{"formula": "monoclinic Sr5BiPO2", "sg": "Cm", "xc": "PBEsol+D3(BJ)", "effective mass of electrons [m_0]": 0.17}
{"formula": "dimorphite (tetraarsenic trisulfide)", "case": "+1% (001) biaxial strain", "xc": "SevenNet-0+D3(BJ) (machine-learned potential)", "remark": "doubtful: it relaxed to a cell whose proportions differ from the given one's by over 8%", "cell volume per atom [Å^3/atom]": 24.4, "experimental value": "unstrained As4S3 (Pnma): volume = 26.08 Å³/atom (diffraction)"}
{"formula": "orthorhombic Mo3Pd5", "sg": "Pmm2", "xc": "PET-OMat-S (machine-learned potential)", "remark": "without LO-TO splitting", "highest phonon wavenumber at q = 0 (without LO–TO splitting) [1/cm]": 212}
{"formula": "rhombohedral TiIn2AlO6", "sg": "R3", "case": "+1% (0001) biaxial strain", "xc": "DFT-PBEsol", "net magnetic moment μ [Bohr magnetons per atom]": 0.07}